{"formula": "Ti3WAl2", "sg": "#123", "xc": "PBEsol+DMFT", "largest lasting moment of a d shell in the paramagnet [μB]": 0.255, "largest instantaneous moment of a d shell [μB]": 1.674, "mass enhancement of the quasiparticles": 1.182}
{"formula": "TiWP2", "sg": "#164", "xc": "DFT-PBEsol", "lowest optical phonon at the zone centre (negative if imaginary) [cm⁻¹]": 205.6, "resistivity from phonons at 300 K (in the basal plane) [μΩ cm]": 28.86, "resistivity from phonons at 300 K (along c) [μΩ cm]": 32.09, "electron-phonon coupling constant λ": 0.314, "electrons' mean free path at 300 K [nm]": 7.024}
{"formula": "CoTeI", "sg": "#59", "case": "under 3 GPa", "xc": "r2SCAN+rVV10", "longest distance from Co to its first shell of neighbours [Å]": 2.564, "change in volume [%]": -8.649}
{"formula": "SrPt2B2C", "sg": "#139", "xc": "DFT (r2SCAN)", "lattice constant a [Å]": 3.911, "lattice constant c [Å]": 10.55, "density [g/cm³]": 10.52, "mean distance to the nearest neighbour [Å]": 1.955}
{"formula": "RhCu5", "sg": "#65", "case": "under +1.8% shear between [100] and [001]", "xc": "r2SCAN+SOC", "density of states within about 0.2 eV of the Fermi level [states/eV per atom]": 0.438, "energy relative to the unstrained cell [meV/atom]": 1.073, "shear stress [GPa]": 1.580}
{"formula": "ordered TiPtGe0.5Si0.5", "sg": "#115", "xc": "DFT-PBEsol", "remark": "doubtful", "mean electron effective mass [electron masses]": 0.54}
{"formula": "ordered In0.8Al0.2N", "sg": "#44", "case": "uniaxially strained by +2.4% along [010]", "xc": "DFT-PBEsol", "volume [Å³ per atom]": 14.5}
{"formula": "Fe3In", "sg": "Pm-3m", "xc": "DFT (r2SCAN)", "remark": "without LO-TO splitting", "highest zone-center phonon frequency [cm⁻¹]": 267}
{"formula": "WZnAl2", "sg": "#119", "case": "under 15 GPa", "xc": "DFT (r2SCAN)", "change in volume [%]": -7.606}
{"formula": "Mg2HgZn3Te6", "sg": "#156", "xc": "hybrid DFT (HSE06)", "calculated smallest direct gap [eV]": 1.419, "hole mass (harmonic mean over directions) [m_e]": 0.296}
{"formula": "r-boron nitride", "case": "+2% (0001) biaxial strain, out-of-plane dimension fixed", "xc": "r2SCAN+rVV10", "mean distance to the nearest neighbour [Å]": 1.473, "shortest distance from B to its first shell of neighbours [Å]": 1.473, "longest distance from B to its first shell of neighbours [Å]": 1.473}
{"formula": "Ag2HgGaF6", "sg": "#12", "xc": "DFT (LDA)", "volume [Å³ per atom]": 12.5}
{"formula": "ZrZn", "sg": "#123", "xc": "BEEF-vdW", "density of states within about 0.2 eV of the Fermi level [states/eV per atom]": 0.319, "resistivity times mean free path, ρλ (along c) [10⁻¹⁶ Ω m²]": 51.95}
{"formula": "FeCo2Rh", "sg": "I-4m2", "case": "at 4 GPa", "xc": "SevenNet-l3i5 (machine-learned potential)", "volume [Å³ per atom]": 11.3}
{"formula": "ordered TaZr0.5Ti0.5Si", "sg": "#12", "xc": "hybrid DFT (HSE06)", "density of states within about 0.4 eV of the Fermi level [states/eV per atom]": 0.465, "energy of mixing from TaTiSi and TaZrSi in the I4/mmm structure [meV/atom]": 6.453}
{"formula": "In2Al3As4Sb", "sg": "R3m", "xc": "DFT (r2SCAN)", "mean electron effective mass [electron masses]": 0.08}
{"formula": "PbSi3C3Sn", "sg": "#6", "xc": "rSCAN", "density of states within about 0.2 eV of the Fermi level [states/eV per atom]": 0.287}
{"formula": "Hf4GaPC2", "sg": "#187", "xc": "DFT-PBEsol", "density of states within about 0.2 eV of the Fermi level [states/eV per atom]": 0.376, "shear modulus (Hill average) [GPa]": 112.5, "Young's modulus (Hill average) [GPa]": 275.0, "elastic constant C11 [GPa]": 304.6, "elastic constant C12 [GPa]": 84.19, "elastic constant C13 [GPa]": 105.3}
{"formula": "HgMn3Se3Te", "sg": "P3m1", "xc": "AM05", "remark": "not the ground state", "largest spin moment on one atom [μB]": 4.380}
{"formula": "LuIr2B2N", "sg": "#139", "xc": "PET-MAD-S 1.6 (machine-learned potential)", "volume [Å³ per atom]": 12.1}
{"formula": "Cu2O", "sg": "Pn-3m", "case": "+4.5% shear strain between [110] and [001]", "xc": "SOGGA", "lowest optical phonon at the zone centre (negative if imaginary) [cm⁻¹]": 58.63}
{"formula": "SrIn2O4", "sg": "Pnma", "xc": "M05", "calculated band gap [eV]": 4.46, "experimental value": "band gap = 3.67 eV (orthorhombic, powder, diffuse reflectance)"}
{"formula": "KRb2InCl6", "sg": "#148", "xc": "MGGAC", "remark": "doubtful", "hole mass (harmonic mean over directions) [m_e]": 3.389}
{"formula": "Ti2CuAl9", "sg": "#164", "xc": "EAM (force field)", "bulk modulus [GPa]": 71}